Simulation summary

DFT (r2SCAN) predicts that Rb$_{3}$NaZn$_{2}$F$_{8}$ in P-3m1 has an energy separation between the two highest valence bands of 0.00 eV.
r2SCAN+rVV10 predicts that Ca$_{3}$Bi$_{2}$Sb in P6$_{3}$/mcm has a bulk modulus B$_{0}$ of 39 GPa.
r2SCAN+rVV10 predicts that YScI6 in C2 has an average electron effective mass of 1.80 m_0.
r2SCAN+rVV10 gives (H$_{3}$O)$_{4}$(SO$_{4}$)$_{2}$·9H$_{2}$O in Cm an energy separation between the two highest valence bands of 0.00 eV.
DFT (r2SCAN) gives Sc$_{5}$Zn$_{2}$Sn in I4/mcm an interband ε$_{2}$ at 0.5 eV of 71, an interband ε$_{2}$ at 0.75 eV of 56, an interband ε$_{2}$ at 1 eV of 44, an interband ε$_{2}$ at 1.25 eV of 27, an interband ε$_{2}$ at 1.5 eV of 18 and an interband ε$_{2}$ at 2 eV of 9.3.
DFT (r2SCAN) gives LaPd6Te2 in I4mm a bandgap calculated with spin–orbit coupling (SOC) of 0.00 eV.
r2SCAN+rVV10 gives Ba$_{2}$Pd$_{3}$AuBi$_{4}$ in P-4m2 a ρ$_{calc}$ of 10.2 g/cm^3.
r2SCAN+U predicts that Ruddlesden-Popper Sr$_{3}$Mn$_{2}$O$_{7}$ has a C11 of 293 GPa, a C12 of 87.1 GPa, a C13 of 84.9 GPa, a C33 of 271 GPa, a C44 of 84.6 GPa and a C66 of 115 GPa.
r2SCAN+rVV10 predicts that Y$_{2}$SnSe in I4$_{1}$/amd has a bandgap calculated with spin–orbit coupling (SOC) of 0.00 eV.
r2SCAN+rVV10 predicts that K2NiF4-type Cs$_{2}$CdCl$_{4}$ has a B/G of 3.02, a speed of longitudinal sound waves of 3.01 km/s, a shear-wave speed c$_{s}$ of 1.44 km/s, an average sound velocity of 1.62 km/s, a Debye temperature T$_{D}$ of 151 K and a κ$_{min}$ of 0.32 W/(m·K).
DFT (r2SCAN) predicts that Ti6Ni7Ga16 in Fm-3m has a volume of 14.0 Å^3/atom.
Experiment gives SrSi6N8 (Imm2) a volume of 11.64 Å³/atom (diffraction). DFT (r2SCAN) gives SrSi$_{6}$N$_{8}$ in Imm2 a volume of 11.7 Å^3/atom.